According to HSE06, Sn2TeSe6 (#12) (remark: doubtful: it includes the strain energy of another functional's geometry) has a formation enthalpy of -0.22 eV/atom. At the PET-OMat-S+D3(BJ) (machine-learned potential) level, BaCaPI (#160) shows a volume per atom of 33.7 A^3/atom. At the HSE06 level, CoMoN2 (#194) (remark: without LO-TO splitting) shows a highest phonon wavenumber at q = 0 (without LO–TO splitting) of 773 1/cm. According to PBEsol, TiV6Ga (Amm2) has a Debye temperature (elastic) of 368.1 K. According to LDA, Ra2ScBiO6 (#225) (remark: doubtful) has a directionally averaged hole effective mass (harmonic mean) of 1.186 m₀. At the r2SCAN level, VW2C2N (#38) shows a density of states N(E) averaged over approximately E_F ± 0.2 eV of 0.120 states/eV per atom, an intraband plasma frequency ω_p (isotropic average) of 2.104 eV and a direction-averaged ρλ of 46.81 10⁻¹⁶ Ω m². At the AM05 level, Hf3Si2 (#127) shows a density of states N(E) averaged over approximately E_F ± 0.2 eV of 0.706 states/eV per atom. According to N12, BaSrAg2P2 (P-3m1) has a lowest Γ-point phonon frequency excluding acoustic modes (imaginary reported as negative) of 78.06 1/cm. At the r2SCAN level, MgIn2SnAs4 (#121) (under biaxial strain of +0.5% in the (001) plane) shows a calculated band-gap energy of 0.55 eV. According to LDA, LuCoIn5 (#123) has a calculated band-gap energy of 0.00 eV. According to r2SCAN, LiAg3TiSe3S (#160) has a mean clamped-ion dielectric constant of 5.826 and a direction-averaged n(0) of 2.414. According to PBEsol, La3AlO (Pm-3m) (+1.12% shear strain between [110] and [001]) has a density of states N(E) averaged over approximately E_F ± 0.2 eV of 0.604 states/eV per atom, an intraband plasma frequency ω_p (isotropic average) of 4.154 eV, a direction-averaged ρλ of 16.12 10⁻¹⁶ Ω m², an energy relative to the unstrained structure of 0.370 meV per atom and a tangential stress of 0.418 GPa. At the revTPSS level, Nb2MoPd (#123) shows a volume per atom of 16.4 A^3/atom. According to HSE06, Mn2AlPd9 (#164) has a density of states N(E) averaged over approximately E_F ± 0.4 eV of 0.496 states/eV per atom, a spin polarisation in the vicinity of the Fermi level of -37.42 %, a highest Γ-point phonon frequency of the simulation cell of 228.7 1/cm, a largest single-site spin moment (m_max) of 4.485 μ_B and an energy relative to the composition-weighted average of MnPd3 and AlPd3 in their Pm-3m forms of -0.291 meV per atom. At the PBEsol level, IrIn6 (#123) (at a pressure of 1 GPa) (remark: without LO-TO splitting) shows a highest phonon wavenumber at q = 0 (without LO–TO splitting) of 164 1/cm. At the r2SCAN level, NbNi3 (#221) shows a density of states N(E) averaged over approximately E_F ± 0.2 eV of 1.477 states/eV per atom, a ⟨v_F⟩ of 1.690 10⁵ m/s, a spin polarisation in the vicinity of the Fermi level of 58.14 % and a largest single-site spin moment (m_max) of 0.322 μ_B. According to PBEsol, In3TiRh4 (#123) (remark: without LO-TO splitting) has a highest phonon wavenumber at q = 0 (without LO–TO splitting) of 236 1/cm. According to r2SCAN, TiMo2Zr6N3 (#12) has a volume per atom of 16.8 A^3/atom. According to BLYP, Ga4Se2TeS3 (#1) (remark: doubtful: it includes the strain energy of another functional's geometry) has an energy relative to the composition-weighted average of Ga2SeTe2 and Ga2SeS2 in their Imm2 forms of 19.84 meV per atom. At the r²SCAN+SOC level, KRbLiVTe4 (#82) shows a directionally averaged hole effective mass (harmonic mean) of 1.163 m₀. According to PET-OMAD-S (machine-learned potential), ZnMoO4 (#14) (under biaxial strain of -0.5% in the (001) plane) (remark: doubtful: the cell may not be fully relaxed) has a volume per atom of 26.0 A^3/atom. When unstrained ZnMoO4 (P-1) is measured, the volume is 14.27 Å³/atom (diffraction). At the SCAN0 level, Mg3ZnO4 (Cmmm) shows a calculated minimum direct band gap of 6.556 eV. At the AM05 level, AlSiS3 (#162) shows a directionally averaged hole effective mass (harmonic mean) of 0.474 m₀. According to AM05, Pd2Cd5Cu (Cmmm) has a density of states N(E) averaged over approximately E_F ± 0.2 eV of 0.317 states/eV per atom. According to HSE06, Y4Se5S (#2) has a calculated minimum direct band gap of 2.237 eV. According to HSE06, YFe2GeSi (#107) ((001) plane strained biaxially by +1.5%, remaining dimensions unchanged) (remark: doubtful: the cells may be in different spin or electronic states, so their differences needn't come from the stated change; without LO-TO splitting) has a highest phonon wavenumber at q = 0 (without LO–TO splitting) of 410 1/cm. At the vdW-DF-cx level, Ca4CoCuAg2N2 (#139) (in the Sr4CoCuAg2N2 lattice) shows a magnetic moment per atom of 0.11 Bohr magnetons per atom. At the PBEsol level, Nb2MoRu (#225) shows a formation enthalpy of -0.24 eV/atom. According to LDA, MgZn3O4 (#166) has a calculated minimum direct band gap of 1.640 eV. Experimentally, MgZn3O4 (alloy, P63mc) has a band gap of 3.83 eV (film, optical absorption). At the optB88-vdW level, KC2S2 (#139) shows a conduction-band effective mass of 1.46 m₀. According to DD-RSH-CAM, AgGaSO5 (C2/c) has a calculated minimum direct band gap of 6.225 eV. At the HSE06 level, MgZr3N (#47) (ε_[100] = -1.2%, uniaxial) shows a density of states N(E) averaged over approximately E_F ± 0.2 eV of 0.364 states/eV per atom, an energy relative to the unstrained structure of 1.986 meV per atom and a σ_uniaxial (tensile > 0) of -2.612 GPa.